Computed values

Calculations on Mn2NiPd3Ge3 (space group Amm2) with PBEsol yield a volume of 14 A^3/atom.
With PBE+D3(BJ), we obtain for a substitutional Bi impurity at the Se site in β-GaSe (space group P6_3/mmc) (6.25% Bi) (remark: doubtful) a M_tot per cell of 0.422 μ_B and a largest on-site spin moment of 0.071 μ_B.
Calculations on Si6C5Ge (space group Cm) with PBE yield a D(E) averaged from about 0.4 eV below to about 0.4 eV above E_F of 0.101 states/eV per atom.
Calculations on pseudobrookite-type MgTi2O5 with PBE yield a unit cell dimension a of 3.755 Å, a unit-cell parameter b of 9.814 Å, a c of 10.12 Å, a density of 3.565 g/cm³, an average nearest-neighbor distance ⟨d_NN⟩ of 1.900 Å and a shortest interatomic distance of 1.814 Å. Experiment gives it a = 3.745, b = 9.749, c = 9.991 Å (powder XRD, on the paper's own axes) and a density of 3.58 g/cm³.
With PBEsol, we obtain for the diamond-cubic Ge(111) surface (13.3 Å film, hydrogen-capped) an E_vac − E_VBM of 4.4 eV.
With PBE, we obtain for the (010) surface of Be3ZnO4 (space group Amm2) (6.8 Å film) an E_vac − E_VBM of 4.4 eV.
Calculations on a neutral Ti antisite on the Si site in ordered TiSi0.5Ge0.5 (space group Pmmm) (32-atom cell) with PBE yield a D(E) averaged from about 0.4 eV below to about 0.4 eV above E_F of 0.768 states/eV per atom.
With r²SCAN, we obtain for the Ni2InSb(100) surface (space group Pmn2_1) (7.7 Å film) (remark: doubtful: it includes the strain energy of another functional's geometry) a surface formation energy of 1.1 J/m2.
Calculations on SbSeI (space group Pnma) with PBE+D3(BJ) yield a unit cell dimension a of 8.619 Å, a unit-cell parameter b of 4.110 Å and a c of 10.41 Å. Experiment gives it a = 8.708, b = 4.131, c = 10.422 Å (on the paper's own axes).
Calculations on Li2ScSbS4 (space group C2/m) with PBEsol yield a volume of 19 A^3/atom.
Calculations on the neutral H interstitial in benitoite (BaTiSi3O9) (28-atom cell, from the pure elements) with PET-OMat-S (machine-learned potential) yield a formation energy of 1.0 eV.
With PBE+D3(BJ), we obtain for a free-standing 2D crystal of ordered MoS1.5Te0.5 (space group P2_1/m) (1 layer) (remark: doubtful) an E_vac − E_CBM of 3.5 eV.
Calculations on a (110) slab of BaTe (about 10 Å thick, with Ca for the outermost Ba) with PW91 yield an E_vac − E_CBM of 3.1 eV.
With PBE, we obtain for the B20 MnSi(001) surface (space group P2_13) (6.8 Å film) a surface formation energy of 2.0 J/m2.
Calculations on the wurtzite AlAs(10-10) surface (space group P6_3mc) (10.4 Å film) with rev-vdW-DF2 yield an E_vac − E_CBM of 3.9 eV. Experiment gives AlAs (F-43m) an electron affinity of 3.5 eV (approximate value).
With PBE, we obtain for the Ti2CoNiSi2(100) surface (space group Pmn2_1) (7.3 Å film) an E_vac − E_F of 4.4 eV.